{"formula": "GdCuOSe", "sg": "P4/nmm", "case": "As substituting for Se, 1 in 8", "xc": "DFT-PBEsol", "a-axis length [Å]": 3.874, "c-axis lattice parameter [Å]": 8.600, "⟨dNN⟩ (dopant site, 4-fold coordination) [Å]": 2.403, "per-atom volume change ΔV/V0 [%]": 0.235}
{"formula": "Re6Ta6S23Cl", "sg": "P1, no. 1", "xc": "r2SCAN+D3(BJ)", "a-axis length [Å]": 7.865, "b lattice parameter [Å]": 9.224, "c-axis lattice parameter [Å]": 10.39}
{"formula": "VTaC2", "sg": "P3", "case": "Mo substituting for Ta (site 3 of 3), 1 in 9", "xc": "DFT-r2SCAN", "a-axis length [Å]": 5.169, "c-axis lattice parameter [Å]": 5.797, "⟨dNN⟩ (dopant site, 6-fold coordination) [Å]": 2.200, "per-atom volume change ΔV/V0 [%]": -0.630}
{"formula": "Al4ZnIr5", "sg": "P4/mmm, no. 123", "case": "Ge replacing Al (8-fold site), 1 of 16 replaced", "xc": "DFT-r2SCAN", "a-axis length [Å]": 2.996, "c-axis lattice parameter [Å]": 14.99, "⟨dNN⟩ (dopant site, 8-fold coordination) [Å]": 2.580, "per-atom volume change ΔV/V0 [%]": 0.341}
{"formula": "Al2GeTe", "sg": "I-42d, no. 122", "xc": "DFT-r2SCAN", "a-axis length [Å]": 5.979, "c-axis lattice parameter [Å]": 11.96, "ρ [g/cc]": 3.951, "mean NN distance [Å]": 2.523, "mean interatomic distance between germanium and its 4 nearest neighbouring atoms [Å]": 2.449}
{"formula": "NaICl2", "sg": "P63/mmc, no. 194", "xc": "DFT-HSE06", "a-axis length [Å]": 4.443, "c-axis lattice parameter [Å]": 15.51, "ρ [g/cc]": 2.766, "mean NN distance [Å]": 2.639, "shortest interatomic distance [Å]": 2.556}
{"formula": "SiN2", "sg": "Pa-3", "case": "As substituting for Si, 1 in 8", "xc": "DFT-r2SCAN", "a-axis length [Å]": 4.500, "⟨dNN⟩ (dopant site, 6-fold coordination) [Å]": 2.044, "per-atom volume change ΔV/V0 [%]": 4.058}
{"formula": "c-BN", "case": "Fe replacing B, 1 of 27 replaced", "xc": "DFT-r2SCAN", "a-axis length [Å]": 3.649, "⟨dNN⟩ (dopant site, 4-fold coordination) [Å]": 1.805, "per-atom volume change ΔV/V0 [%]": 3.325}
{"formula": "Co8MoNb3", "sg": "P3m1, no. 156", "case": "Cu replacing Co (site 4 of 4), with 4.17% copper", "xc": "DFT-r2SCAN", "a-axis length [Å]": 4.773, "c-axis lattice parameter [Å]": 7.820, "⟨dNN⟩ (dopant site, 6-fold coordination) [Å]": 2.420, "per-atom volume change ΔV/V0 [%]": 0.238}
{"formula": "Sn3VS3Se5", "sg": "Pm, no. 6", "xc": "rVV10", "a-axis length [Å]": 5.980, "b lattice parameter [Å]": 3.787, "c-axis lattice parameter [Å]": 13.25, "ρ [g/cc]": 4.976, "mean NN distance [Å]": 2.590, "angle β between the conventional lattice vectors a and c [°]": 92.36}
{"formula": "HfSbTe", "sg": "C2/m", "xc": "DFT-r2SCAN", "a-axis length [Å]": 6.973, "b lattice parameter [Å]": 13.53, "c-axis lattice parameter [Å]": 3.904}
{"formula": "α-PbO2-type CaCl2", "case": "Sc replacing Ca, 1 of 8 replaced", "xc": "DFT-r2SCAN", "a-axis length [Å]": 6.242, "b lattice parameter [Å]": 7.616, "c-axis lattice parameter [Å]": 6.892, "⟨dNN⟩ (dopant site, 6-fold coordination) [Å]": 2.638, "per-atom volume change ΔV/V0 [%]": -1.684}
{"formula": "Nb5Se4", "sg": "I4/m, no. 87", "case": "Co replacing Nb (12-fold site), 1 of 15 replaced", "xc": "DFT-r2SCAN", "a-axis length [Å]": 9.910, "c-axis lattice parameter [Å]": 3.427, "⟨dNN⟩ (dopant site, 12-fold coordination) [Å]": 2.838, "per-atom volume change ΔV/V0 [%]": -1.332}
{"formula": "AlZr5HfSb2", "sg": "Amm2, no. 38", "xc": "DFT-r2SCAN", "a-axis length [Å]": 3.988, "b lattice parameter [Å]": 13.16, "c-axis lattice parameter [Å]": 7.591, "ρ [g/cc]": 7.545, "mean NN distance [Å]": 2.872, "mean interatomic distance between aluminum and its 6 nearest neighbouring atoms [Å]": 2.717}
{"formula": "Al2S3", "sg": "C2/m, no. 12", "xc": "DFT-r2SCAN", "a-axis length [Å]": 15.36, "b lattice parameter [Å]": 3.607, "c-axis lattice parameter [Å]": 6.985}
{"formula": "Cs2Mn3Te4", "sg": "Ibam", "xc": "DFT-r2SCAN", "remark": "not the ground state", "a-axis length [Å]": 6.634, "b lattice parameter [Å]": 13.01, "c-axis lattice parameter [Å]": 15.57, "measured": "a = 6.454, b = 12.752, c = 15.387 Å (108 K, diffraction, on the paper's own axes)"}
{"formula": "damiaoite (In2Pt)", "case": "Ga replacing In, 1 of 16 replaced", "xc": "DFT-r2SCAN", "a-axis length [Å]": 6.378, "⟨dNN⟩ (dopant site, 4-fold coordination) [Å]": 2.681, "per-atom volume change ΔV/V0 [%]": -1.187}
{"formula": "D022 InPd3", "case": "Pb replacing In, 1 of 8 replaced", "xc": "DFT-r2SCAN", "a-axis length [Å]": 4.131, "c-axis lattice parameter [Å]": 7.542, "⟨dNN⟩ (dopant site, 12-fold coordination) [Å]": 2.863, "per-atom volume change ΔV/V0 [%]": 0.633}
{"formula": "Sn5La8P", "sg": "I-4, no. 82", "case": "Sb replacing Sn (site 1 of 2), 1 of 10 replaced", "xc": "DFT-r2SCAN", "a-axis length [Å]": 9.681, "c-axis lattice parameter [Å]": 9.755, "⟨dNN⟩ (dopant site, 8-fold coordination) [Å]": 3.400, "per-atom volume change ΔV/V0 [%]": -0.302}
{"formula": "AuV5", "sg": "Cmmm, no. 65", "xc": "DFT-r2SCAN", "a-axis length [Å]": 4.413, "b lattice parameter [Å]": 12.26, "c-axis lattice parameter [Å]": 3.067}
{"formula": "Ga2SnTe", "sg": "I-42d", "case": "S substituting for Te, 1 in 10", "xc": "DFT-r2SCAN", "a-axis length [Å]": 6.156, "c-axis lattice parameter [Å]": 12.43, "⟨dNN⟩ (dopant site, 4-fold coordination) [Å]": 2.512, "per-atom volume change ΔV/V0 [%]": -1.739}
{"formula": "Zn6Hg2S5Se3", "sg": "R3m, no. 160", "case": "Cl replacing Se (site 1 of 3), 1 of 9 replaced", "xc": "DFT-r2SCAN", "a-axis length [Å]": 3.949, "c-axis lattice parameter [Å]": 79.48, "⟨dNN⟩ (dopant site, 4-fold coordination) [Å]": 2.610, "per-atom volume change ΔV/V0 [%]": 0.622}
{"formula": "Ba2LaRuO6", "sg": "P-1", "xc": "DFT-r2SCAN", "remark": "not the ground state", "a-axis length [Å]": 6.024, "b lattice parameter [Å]": 6.026, "c-axis lattice parameter [Å]": 6.060}
{"formula": "SnRhLu", "sg": "P31m, no. 157", "case": "Cu replacing Rh (next to 6 Lu and 3 Sn), 1 of 9 replaced", "xc": "DFT-r2SCAN", "a-axis length [Å]": 7.573, "c-axis lattice parameter [Å]": 3.622, "⟨dNN⟩ (dopant site, 9-fold coordination) [Å]": 2.926, "per-atom volume change ΔV/V0 [%]": -0.116}
{"formula": "AlScLa2O6", "sg": "R3, no. 146", "xc": "DFT-r2SCAN", "a-axis length [Å]": 5.518, "c-axis lattice parameter [Å]": 15.24}
{"formula": "Te", "sg": "P3121", "case": "In substituting for Te, 1 in 27", "xc": "DFT-r2SCAN", "a-axis length [Å]": 4.574, "c-axis lattice parameter [Å]": 5.801, "⟨dNN⟩ (dopant site, 2-fold coordination) [Å]": 2.947, "per-atom volume change ΔV/V0 [%]": -3.741}
{"formula": "Zn2MgSSe2", "sg": "Imm2, no. 44", "case": "Cl replacing Se (next to 4 Zn), 1 of 10 replaced", "xc": "DFT-r2SCAN", "a-axis length [Å]": 4.032, "b lattice parameter [Å]": 4.024, "c-axis lattice parameter [Å]": 17.09, "⟨dNN⟩ (dopant site, 4-fold coordination) [Å]": 2.611, "per-atom volume change ΔV/V0 [%]": 1.625}
{"formula": "FeAgS2", "sg": "I-42d, no. 122", "xc": "DFT-r2SCAN", "a-axis length [Å]": 5.656, "c-axis lattice parameter [Å]": 10.39, "measured": "a = 5.66, c = 10.3 Å (chalcopyrite, 298 K)"}
{"formula": "Zr3Hf2Se7Te3", "sg": "P1, no. 1", "xc": "r2SCAN+D3(BJ)", "a-axis length [Å]": 3.835, "b lattice parameter [Å]": 9.273, "c-axis lattice parameter [Å]": 11.96}
{"formula": "Zn3Sr", "sg": "C2/m, no. 12", "case": "Li replacing Zn (site 3 of 3), 1 of 27 replaced", "xc": "DFT-r2SCAN", "a-axis length [Å]": 9.824, "b lattice parameter [Å]": 5.679, "c-axis lattice parameter [Å]": 9.363, "⟨dNN⟩ (dopant site, 7-fold coordination) [Å]": 2.831, "per-atom volume change ΔV/V0 [%]": 0.725}
{"formula": "AlSrO3", "sg": "Pm-3m, no. 221", "xc": "DFT-r2SCAN", "a-axis length [Å]": 3.797, "ρ [g/cc]": 4.932, "mean NN distance [Å]": 2.056, "mean interatomic distance between strontium and its 12 nearest neighbouring atoms [Å]": 2.685}
{"formula": "GeS2", "sg": "P42/nmc, no. 137", "xc": "HSE06+D3", "a-axis length [Å]": 3.471, "c-axis lattice parameter [Å]": 11.46, "measured": "a = 3.469, c = 10.975 Å (powder, Rietveld refinement)"}